Simulation summary

At the r²SCAN level, VNbO$_{4}$ (I4$_{1}$md) (AFM stacking of FM (001) layers) shows a net magnetic moment of 0.00 μB per atom.

At the r²SCAN level, GeSi$_{3}$C$_{6}$ (Cm) (-1.2% isotropic strain within the (010) plane) shows a volume of 9.6 Å³ per atom.

At the GGA-PBE level, Co3PtSi4 (R3) shows a lattice constant a of 6.413 Å, a lattice constant c of 7.958 Å, a density of 8.509 g/cm³ and a mean distance to the nearest neighbour of 2.364 Å.

According to HSE, Al$_{5}$PAs$_{4}$ (I-4m2) has a theoretical band gap of 2.17 eV.

According to GGA-PBE, an isolated sheet of tungsten sulfide selenide (uniaxial strain of +0.75% parallel to the shortest primitive vector) has a mean electron effective mass of 0.32 electron masses.

According to HSE, rock-salt NaBr (Fm-3m) (-1.5% biaxial strain in the (111) plane) has a theoretical smallest direct gap of 5.208 eV. When unstrained NaBr (Fm-3m) is measured, the band gap is 7.1 eV.

At the GGA-PBEsol level, Y$_{2}$Re$_{4}$SiGeC$_{2}$ (Amm2) (-1.2% isotropic strain within the (001) plane) shows an energy relative to the unstrained cell of 5.146 meV/atom and a mean in-plane stress, positive in tension of -4.026 GPa.

At the LDA level, BaSrTi2O6 (I4mm) (remark: doubtful) shows a volume of 11.9 Å³ per atom.

According to GGA-PBE, Hf$_{3}$ZrO$_{8}$ (Pmm2) has a theoretical smallest direct gap of 4.499 eV.

According to PET-MAD-S 1.6 (machine-learned potential), C15 HfNi$_{2}$ (Fd-3m) has a volume of 13.5 Å³ per atom. In the lab, HfNi2 (Fd-3m) shows a volume of 13.72 Å³/atom (diffraction).

At the SCAN level, GeZrO4 (Cmmm) (-1% uniaxial strain along [010]) shows a theoretical smallest direct gap of 1.909 eV.

At the HSE06@PBE level, glaserite-type K3NaSe2O8 (P-3m1) shows a theoretical band gap of 5.97 eV.